Simulation summary

Compound  Space group  Case  Theory  Calculated band gap [eV]  lab value
EuPb2I6  P-31m  -  HSE06  2.7  -
SrZrP2  R-3m  -  HSE06  0.0  -
Bi16Se3  R-3m  -  r2SCAN+rVV10  0.0  -
Mg4HgS5  Cmc21  -  r2SCAN  2.8  -
RhCaP  Pnma  -  r2SCAN+rVV10  0.0  -
MoHgO4  C2/c  -  an optimally tuned hybrid with spin-orbit coupling  3.9  -
B4 MgS  -  -  DD-r2SCANH  5.7  -
SnCdCu2Te2S2  C2  -  HSE06  1.0  -
Bi2GeO5  Cmc2_1  -  DD-r2SCANH with spin-orbit coupling  4.2  Bi2GeO5 (orthorhombic, Cmc21): optical gap = 3.35 eV (powder, nanostructure, from absorption edge near 370 nm, nanosheet microflowers, UV-vis diffuse reflectance)
half-Heusler SnPtTh  -  -  an optimally tuned hybrid with spin-orbit coupling  0.8  -
SnIr2Sr2  C2/c  -  r2SCAN+rVV10  0.0  -
CaTiO3  R-3  -  HSE06  5.5  CaTiO3 (Pnma): band gap = 3.3 eV (powder, diffuse reflectance)
FeHfSi  Pnma  -  r2SCAN  0.0  -
orthorhombic TaBiO4  -  -  DD-r2SCANH with spin-orbit coupling  4.8  TaBiO4 (P-1): band gap = 3.06 eV (powder, UV-vis diffuse reflectance)
Hf3Si2  P4/mbm  -  optB86b-vdW  0.0  -
NaZnSO4F  C2/c  -  HSE06  6.7  -
Cd4Al6O12Te  I-43m  -  DD-r2SCANH with spin-orbit coupling  5.1  -
Sr3B2S6  C2/c  -  HSE06  3.3  -
WSn3O6  C2/c  -  DD-r2SCANH with spin-orbit coupling  3.3  -
Bi2O3  Pccn  -  HSE06  3.2  Bi2O3 (P21/c): optical gap = 2.79 eV (at an unstated temperature, by diffuse reflectance, on a powder of microrods)
ZrSnO4  P2/c  start: r²SCAN  GW (G0W0@r2SCAN)  5.7  -
BiLaTe  Pnma  -  HSE06  0.5  -
AuLuO2  R-3m  -  r2SCANh  3.5  -
Zn7Ta6  R-3m  -  r2SCAN  0.0  -